formula & symmetry & case & theory & remark & result & experiment \\
\hline
Ca1 Ga3 La2 & P4/mmm, no. 123 & - & DFT-HSE06 & - & lowest optical phonon at the zone centre (negative if imaginary) 60.66 cm⁻¹ & - \\
Be2 Se4 Te1 Zn3 & R3m, no. 160 & - & EV93 & - & calculated band gap 2.12 eV & - \\
L12-ordered Au$_3$Cu & - & +2% equibiaxial strain in (110) & mBEEF & - & energy relative to the unstrained cell 5.424 meV/atom; mean in-plane stress, positive in tension 3.930 GPa & - \\
Au2 Ba1 Ga1 & R$\bar{3}$m, no. 166 & - & DFT (LDA) & - & calculated band gap 0.00 eV & - \\
Hf2GeN4 & I-42d & -2.4% uniaxial strain along [001] & DFT-PBEsol & - & energy relative to the unstrained cell 6.030 meV/atom; uniaxial stress, positive in tension -6.525 GPa & - \\
Al1 Cs1 Si1 & P$\bar{6}$m2, no. 187 & - & PET-OMAD-S (machine-learned potential) & - & shear modulus (Hill average) 19.31 GPa; Young's modulus (Hill average) 47.57 GPa; elastic constant C11 86.44 GPa; elastic constant C12 26.78 GPa; elastic constant C13 6.68 GPa; elastic constant C33 39.77 GPa & - \\
kesterite-type CZTS & - & -1.2% equibiaxial strain in (001) & PET-OMat-S (machine-learned potential) & - & mean lattice thermal conductivity at 300 K 8.600 W/(m K); lattice thermal conductivity across the c axis at 300 K 8.539 W/(m K); lattice thermal conductivity along the c axis at 300 K 8.721 W/(m K); mean lattice thermal conductivity at 300 K with a single isotope of each element 8.701 W/(m K) & unstrained Cu2ZnSnS4 (I-4): thermal conductivity = 4.72 W/(m K) (300 K), thermal conductivity = 5.1 W/(m K) (single crystal, 295 K, 3-omega method) \\
B2 Ga1 P2 Sb1 & P3m1, no. 156 & under an applied pressure of 5 GPa & DFT-r2SCAN & - & lattice constant a 3.547 Å; lattice constant c 8.797 Å; density 4.765 g/cm³; mean distance to the nearest neighbour 2.092 Å; shortest distance from Ga to its first shell of neighbours 2.244 Å; longest distance from Ga to its first shell of neighbours 2.312 Å & - \\
Co3 La1 Pd2 & Cmmm, no. 65 & -1% strain applied along the [010] axis & PBEsol+DMFT & - & largest lasting moment of a d shell in the paramagnet 1.222 μB; largest instantaneous moment of a d shell 1.727 μB; mass enhancement of the quasiparticles 3.437 & - \\
H1 Rb1 Sn1 & P2$_1$/m, no. 11 & - & DFT-HSE06 & without LO-TO splitting & highest zone-center phonon frequency 1533 cm⁻¹ & - \\
Cu1 La1 Mg1 P2 & P3m1, no. 156 & (11$\bar{2}$0) plane strained biaxially by -2.4%, remaining dimensions unchanged & DFT-PBEsol & - & energy relative to the unstrained cell 15.08 meV/atom; mean in-plane stress, positive in tension -5.326 GPa & - \\
Hf1 Mn1 Rh1 Ru1 & F$\bar{4}$3m, no. 216 & - & PET-OMat-S (machine-learned potential) & - & volume 15.5 Å³ per atom & - \\
ordered Sn$_{0.5}$Ge$_{1.5}$C & Cm, no. 8 & - & DFT-r2SCAN & without LO-TO splitting & highest zone-center phonon frequency 963 cm⁻¹ & - \\
InGa4P3As2 & R3m & - & DFT-PBEsol & - & lowest optical phonon at the zone centre (negative if imaginary) 42.37 cm⁻¹ & - \\
Be2SiGeP3Sb & P1 & - & SCAN+rVV10 & - & hole mass (harmonic mean over directions) 0.232 m_e; energy of mixing from Be2Ge2P3Sb and Be2Si2P3Sb in the C2 structure 0.398 meV/atom & - \\
GeB2ZrS3O3 & P1 & - & PBE0-1/3 & - & calculated band gap 4.36 eV & - \\